Simulation summary

LuNaO8Se2 in C2/m
functional: HSE06
remark: without LO-TO splitting
highest optical phonon frequency at Γ: 1014 cm-1

sodium germanate in Cmc2_1
functional: r²SCAN
remark: without LO-TO splitting
highest optical phonon frequency at Γ: 792 cm-1

thallium tungstate in P-3m1
functional: r²SCAN
remark: without LO-TO splitting
highest optical phonon frequency at Γ: 944 cm-1

BaNNbO2 in P4mm
functional: PBEsol
remark: without LO-TO splitting
highest optical phonon frequency at Γ: 749 cm-1

TlInSe2 in R-3m
functional: r²SCAN
remark: without LO-TO splitting
highest optical phonon frequency at Γ: 167 cm-1

NaNbSe2 in P6_3/mmc
functional: r²SCAN
remark: without LO-TO splitting
highest optical phonon frequency at Γ: 309 cm-1

BaN2Nb2O3 in C2/m
functional: r²SCAN+rVV10
remark: without LO-TO splitting
highest optical phonon frequency at Γ: 827 cm-1

BaCa2NP in Cc
functional: r²SCAN
remark: without LO-TO splitting
highest optical phonon frequency at Γ: 424 cm-1

SSe2Zr in P2_1/m
functional: r²SCAN+rVV10
remark: without LO-TO splitting
highest optical phonon frequency at Γ: 341 cm-1

layered perovskite Li2O7SrTa2 in I4/mmm
functional: r²SCAN
remark: without LO-TO splitting
highest optical phonon frequency at Γ: 788 cm-1

LuNa5O16W4 in C2/m
functional: LDA
remark: without LO-TO splitting
highest optical phonon frequency at Γ: 988 cm-1
expt.: LuNa5O16W4 (I41/a): highest zone-centre phonon 935 cm⁻¹ (powder, ATR-FTIR)

RbMgAlF6 in Imma
functional: r²SCAN
remark: without LO-TO splitting
highest optical phonon frequency at Γ: 648 cm-1